Calculated properties

MgPt4Ni2Pd2 (space group Imm2)
functional: PBEsol+DMFT
largest local d moment surviving at long times in the paramagnet: 0.420 Bohr magnetons
largest equal-time local magnetic moment of any d shell: 1.046 Bohr magnetons
m*/m_band: 1.579

IrCu11 (space group P-62m), on the lattice of IrCo11
functional: r2SCAN meta-GGA
average nearest-neighbor distance ⟨d_NN⟩: 2.467 Å
average of the 12 shortest interatomic distances from the Cu site: 2.496 Å

KHgCl3 (space group Pm-3m)
functional: DFT (PBEsol)
lowest optical phonon frequency at Γ (imaginary shown as negative): -44.50 1/cm

Y4Ir7Pb6 (space group Im-3m), +1% uniaxial strain along [001]
functional: r2SCAN meta-GGA
volumetric mass density: 13.93 g/cm³
average nearest-neighbor distance ⟨d_NN⟩: 2.856 Å
shortest Ir nearest-neighbour distance: 2.765 Å
maximum distance from Ir to its first-shell neighbors: 3.152 Å
average transverse strain: -0.261 %

Fe2Pt3Ni7 (space group C2/m)
functional: r2SCAN meta-GGA
isotropic aggregate V_P: 5.307 km s⁻¹
speed of sound (shear waves, polycrystal): 2.863 km s⁻¹
Debye temperature Θ_D from the average sound velocity: 414.1 K

RbYO2 (space group R-3m), +1.12% shear strain between [11-20] and [1-100]
functional: HSE06@PBE
theoretical band gap: 5.3 eV

Fe4PtPd3 (space group C2/m)
functional: EAM (force field)
lowest optical phonon frequency at Γ (imaginary shown as negative): 78.99 1/cm

MgMo5Te8 (space group F-43m)
functional: r2SCAN+SOC
atomic volume: 27 A^3/atom

V2Se (space group P4/nmm)
functional: LDA (VWN)
mean density of states in a window of roughly ±0.2 eV centred on E_F: 0.825 states/eV per atom

tin ditelluride (space group R-3m), at 2 GPa
functional: TM
theoretical band gap: 0.0 eV

SnPt2SSe5 (space group P3m1)
functional: r2SCAN+D3(BJ)
formation energy per atom: -0.4 eV per atom

C6H6IAs (space group P2_1/m)
functional: r2SCAN+D3(BJ)
remark: doubtful
direction-averaged hole mass m_h (harmonic mean): 2.989 m₀

Ca3SiO (space group Imma)
functional: MS-B86bl
formation energy per atom: -1.4 eV per atom

Y2Sc2InN5 (space group Immm)
functional: HSE06 hybrid DFT
remark: doubtful: it includes the strain energy of another functional's geometry
configurational energy (Imm2 ordering taken as zero): 6.159 meV per atom

ordered LiAl0.5Ga0.5S0.5Se1.5 (space group P1)
functional: AM05
theoretical minimum direct band gap: 2.826 eV

ZrPd2NiSi4 (space group Pm), +0.75% biaxial strain in the (100) plane
functional: MACE-MPA-0 (machine-learned potential)
atomic volume: 15 A^3/atom

RuAl2 (space group Fddd), -2% biaxial strain in the (001) plane
functional: HSE06 hybrid DFT
theoretical band gap: 0.5 eV
measured: unstrained RuAl2 (Fddd): band gap = 0.3 eV (polycrystal, 95% dense, Arrhenius fit of resistivity above 500 K)

NbCo2 (space group P6_3/mmc), -4.5% biaxial strain in the (10-10) plane
functional: HSE06 hybrid DFT
remark: doubtful: the cell isn't fully relaxed
theoretical band gap: 0.0 eV
measured: unstrained NbCo2 (MgCu2 type, Fd-3m): band gap = 0 eV (a metal, no gap)

CO2-III (space group Cmce), at 0.5 GPa
functional: DFT-LDA
electron effective mass: 1.58 m₀

HfTiVTa2C5 (space group Pm)
functional: r2SCAN+SOC
theoretical band gap: 0.0 eV

ScNiZnAl (space group F-43m)
functional: MACE-MPA-0 (machine-learned potential)
atomic volume: 15 A^3/atom

Pt2PdFe9 (space group P4/mmm), -1% uniaxial strain along [001]
functional: DFT (PBEsol)
mean density of states in a window of roughly ±0.4 eV centred on E_F: 1.186 states/eV per atom
DOS spin polarization near E_F: -38.04 %
largest local spin magnetic moment μ_spin: 2.655 Bohr magnetons

LiNaSO4 (space group I-4)
functional: MACE-MPA-0 (machine-learned potential)
C44: 14.50 GPa
Poisson's ratio (Hill): 0.337
isotropic aggregate V_P: 5.117 km s⁻¹
speed of sound (shear waves, polycrystal): 2.538 km s⁻¹
Debye temperature Θ_D from the average sound velocity: 350.5 K

ordered Be2ZnSe2.5Te0.5 (space group P3m1), +1% biaxial strain in the (0001) plane, other dimensions held
functional: DFT-LDA
theoretical band gap: 1.7 eV

CuNbO3 (space group P2_1/c), +1% biaxial strain in the (001) plane
functional: GW (G₀W₀@r2SCAN)
strong-absorption onset (α = 10 μm⁻¹): 1.808 eV
spectral reflectance at 589 nm: 34.41 %
refractive index n (λ = 589 nm): 3.551
k at 589 nm: 0.972
refractive index n (λ = 193 nm): 2.232
k at 193 nm: 1.493

TaRh2Al (space group P4/mmm)
functional: HSE06 hybrid DFT
Debye temperature Θ_D from the average sound velocity: 430.6 K

triclinic CuWO4 (space group P-1), +2% uniaxial strain along [001]
functional: PET-OMAD-S (machine-learned potential)
atomic volume: 11 A^3/atom
measured: unstrained CuWO4 (P-1): volume = 11.02 Å³/atom (diffraction)

TaWMo2Co12 (space group P-6m2), +2% biaxial strain in the (0001) plane
functional: r2SCAN meta-GGA
atomic volume: 12 A^3/atom

LiZnCdGaSe4 (space group I-4), +2.25% biaxial strain in the (110) plane, other dimensions held
functional: DFT (PBEsol)
direction-averaged hole mass m_h (harmonic mean): 0.343 m₀
E(ε) − E(0): 7.782 meV per atom
mean in-plane stress σ_∥ (positive = tensile): 2.235 GPa

Cu3Co4Ni5 (space group Pmm2)
functional: EAM (force field)
bulk modulus: 168 GPa

Ru7Ge3Si (space group P-6m2)
functional: MACE-MPA-0 (machine-learned potential)
formation energy per atom: -0.1 eV per atom

FeIn2SnO6 (space group R-3), no spin
functional: r2SCAN meta-GGA
atomic volume: 12 A^3/atom